DFT results

Zn(ClO4)2 in R-3; r2SCAN+rVV10; volume: 13 Å³/atom
CsCl-type HfPd; DFT (PBE); shear modulus: 26 GPa; Young's modulus: 75 GPa
Tl2HfI6 in P-3; r2SCAN+rVV10; net moment: 0.0 μB/atom
Ti3W2Ir3 in P6_3/mcm, #193; DFT (PBE); density: 13.77 g/cm³; cohesive energy: 7.27 eV/atom; states at Fermi level: 0.52 per eV per atom
CdFe2O4 in R3m, #160; r2SCAN meta-GGA; energy of formation: -1.5 eV/atom; vs expt.: CdFe2O4 (Fd-3m): formation enthalpy -1065 kJ/mol (298 K)
Li4IrO4 in Pmmm, #47; HSE06 hybrid DFT; computed band gap: 1.4 eV
Ba2PbTeO6 in C2/m, #12; HSE06 hybrid DFT; computed least direct gap: 3.96 eV
Pb2Th3O8 in I4/mmm, #139, compare: mixture; DFT (PBEsol); volume in PBEsol: 16.12 Å³ per atom; formation energy in PBEsol: -3.064 eV per atom
Mn2O3 in Cc, #9; r2SCAN+U; largest atomic moment: 3.46 μB; magnetisation: 1.80 T; lead of parallel spins over the best other order: 9.5 meV per magnetic atom; vs expt.: Mn2O3 (Pbca): ordered moment 3.1 μB (for Mn, 2 K, neutron powder diffraction)
T′-Pr2CuO4 in I4/mmm, #139; DFT (PBE); energy of formation: -2.5 eV/atom
NaCaN4 in I41/amd; r2SCAN+rVV10; energy of formation: -0.4 eV/atom
KGaMo2O8 in P-3m1, #164; r2SCAN meta-GGA; density: 3.66 g/cm³; cohesive energy: 5.31 eV/atom
La2Th4Pb2C in I4/mmm, #139; r2SCAN+rVV10; bulk modulus: 60 GPa
KTlO2 in R-3m, #166; DFT (PBE); net moment: 0.0 μB/atom
CsHg2Sb3 in Cmcm; r2SCAN meta-GGA; net moment: 0.0 μB/atom
CaTiO3 in R-3c; PET-MAD, harmonic (on a structure that the potential relaxed and DFT didn't); lowest optical phonon at Γ (negative if imaginary) by a learned potential: -117 cm⁻¹; highest phonon at Γ without the LO shift by a learned potential: 828 cm⁻¹; lowest phonon among the waves that double the cell (negative if imaginary) by a learned potential: 83 cm⁻¹; most imaginary phonon (negative, or 0 if there is none) by a learned potential: -117 cm⁻¹; top of the phonon spectrum by a learned potential: 858 cm⁻¹